Calculated properties

crystal, symmetry, case, expt., functional, cell volume per atom [Å³ per atom]
Ni2AsBr, P-4m2, +1.2% uniaxial strain along [100], -, r2SCAN, 18.6
orthorhombic arsenic, -, -, volume = 22.13 Å³/atom (diffraction), LDA, 21.0
lisitsynite (KBSi2O6), -, uniaxial [001] strain of -3%, unstrained KBSi2O6 (P212121): volume = 12.23 Å³/atom (diffraction), PBEsol, 12.1
otavite (cadmium(II) carbonate), #167, (0001)-plane biaxial strain: +4.5%, unstrained CdCO3 (R-3c): volume = 11.39 Å³/atom (diffraction), RPBE, 12.9